Calculated properties

Calculations on Sr₄Mn₂O₇ [No. 64] with PBE+U yield a cell volume per atom of 15 A^3/atom.

With MACE-MPA-0 (machine-learned potential), we obtain for HfTa₄C₅ [No. 71] a cell volume per atom of 11 A^3/atom.

Calculations on DyHf2Zr [Pmm2] with DFT-PBEsol yield a cell volume per atom of 23 A^3/atom.

Calculations on alpha-K₂CO₃ with DFT-r2SCAN yield a cell volume per atom of 16 A^3/atom. When K2CO3 (P21/c) is measured, the volume is 15.66 Å³/atom (diffraction).

Calculations on Pb₃Sn₂S₂Se₃ [No. 160] with DFT-PBE yield a cell volume per atom of 28 A^3/atom.

With PBE+D3(BJ), we obtain for B2 KBr a cell volume per atom of 31 A^3/atom. In the lab, KBr (Fm-3m) shows a volume of 35.69 Å³/atom (diffraction).

With GFN1-xTB (tight binding), we obtain for Cu₃AgBr₄ [No. 215] a cell volume per atom of 26 A^3/atom.

With PBE+D3, we obtain for InP [No. 166] a cell volume per atom of 26 A^3/atom. When InP (F-43m) is measured, the volume is 25.03 Å³/atom (diffraction).

Calculations on Mg6SnS4Te3 [Immm] (+1% biaxial strain in the (001) plane) with DFT-PBEsol yield a cell volume per atom of 22 A^3/atom.

With DFT-r2SCAN, we obtain for cubic perovskite KZnF3 [Pm-3m] (-1.6% uniaxial strain along [001]) a cell volume per atom of 13 A^3/atom. In experiments on unstrained KZnF3 (Pm-3m), the volume is 13.29 Å³/atom (diffraction).

Calculations on InGa₅N₆ [No. 8] (biaxially strained by -1% in the (001) plane) with SevenNet-0 (machine-learned potential) yield a cell volume per atom of 12 A^3/atom.

Calculations on PtSb4 [Ccce] with DFT (LDA) yield a cell volume per atom of 24 A^3/atom.

Calculations on Hf4Sn2SiGeO16 [P-4m2] (-3% uniaxial strain along [100]) with DFT-r2SCAN (remark: doubtful: the cells may differ in a second way, such as a distortion that only some of them made, so their differences needn't come from the stated change) yield a cell volume per atom of 12 A^3/atom.

With DFT (LDA), we obtain for rock-salt SiC [No. 225] a cell volume per atom of 8 A^3/atom. As measured, SiC (51-layer polytype, R3m) has a volume of 10.34 Å³/atom (diffraction).

With PBE+D3(BJ), we obtain for CuTa₂P₃F₃ [No. 8] a cell volume per atom of 16 A^3/atom.

With rev-vdW-DF2, we obtain for cubic BN a cell volume per atom of 6 A^3/atom. In experiments on BN (F-43m), the volume is 5.91 Å³/atom (diffraction).

Calculations on Cu₂SnO₄ [No. 121] with SevenNet-l3i5 (machine-learned potential) (remark: doubtful: it relaxed to a cell whose proportions differ from the given one's by over 8%) yield a cell volume per atom of 13 A^3/atom.

With DFT-PBEsol, we obtain for Co₃NiSi₄ [No. 146] (biaxially strained by -0.75% in the (0001) plane) a cell volume per atom of 11 A^3/atom.

With DFT-PBE, we obtain for CaAl₂Si₂ [No. 164] a cell volume per atom of 21 A^3/atom. Measurements on CaAl2Si2 (P-3m1) find a volume of 21.11 Å³/atom (diffraction).

Calculations on rutile CrO₂ with PET-OMat-S (machine-learned potential) yield a cell volume per atom of 10 A^3/atom. When it is measured, the volume is 9.50 Å³/atom (diffraction).

With SevenNet-l3i5 (machine-learned potential), we obtain for Ti₂NbWCo₈ [No. 25] a cell volume per atom of 12 A^3/atom.

Calculations on wurtzite CuI [No. 186] (+2% uniaxial strain parallel to [0001]) with PET-OMat-S (machine-learned potential) yield a cell volume per atom of 28 A^3/atom. Experimentally, unstrained CuI (P63mc) has a volume of 28.51 Å³/atom (diffraction).

Calculations on ScHO2 [P63/mmc] with rev-vdW-DF2 yield a cell volume per atom of 10 A^3/atom.

With DFT-PBE, we obtain for GaInO₃ [No. 148] a cell volume per atom of 12 A^3/atom. As measured, GaInO3 (P63/mmc) has a volume of 11.42 Å³/atom (diffraction).